Calculations on Ge2SbGaTe5 (P3m1, No. 156) ((0001) biaxial strain, ε = -0.8%) with DFT (LDA) yield a V/N of 26 Å^3/atom.

With DFT-PBEsol, we obtain for MnP-type NiSi (Pnma) (+0.5% biaxial strain in the (001) plane) a lattice parameter a of 5.107 angstrom, a b of 3.392 angstrom, a c lattice constant of 5.477 angstrom, a mass per unit volume of 6.074 g/cc, an average nearest-neighbor distance ⟨dNN⟩ of 2.268 angstrom and a shortest Si–neighbor distance in the first coordination shell of 2.268 angstrom. Experiment gives NiSi (Pnma) a = 5.18, b = 3.34, c = 5.62 Å (diffraction, on the paper's own axes). Experiment gives unstrained NiSi (orthorhombic, Pnma) a density of 5.92 g/cm³ (theoretical density).